## monoclinic V2WTiO8 (space group P2, monoclinic), m/n superlattice, m = 2, n = 2
SCAN results
largest local magnetic moment (spin contribution): 1.823 Bohr magnetons

## antifluorite sodium oxide
MACE-MPA-0 (machine-learned potential) results
V/N: 14.6 Å3/atom
observed: volume = 14.25 Å³/atom (diffraction)

## Y2TaNbO8 (space group P2), 1 + 1 superlattice
PBEsol results
crystallographic density Dx: 6.652 g/cm³
mean nearest-neighbor separation: 1.973 Å
a: 5.098 Å
cell parameter along the b axis: 5.406 Å
lattice parameter c: 5.283 Å
conventional-cell β: 96.48 deg

## Bi2SeTe2, sheet, two layers, parallel, Te over Se
MS2 results
remark: doubtful
CBM depth below vacuum: 5.29 eV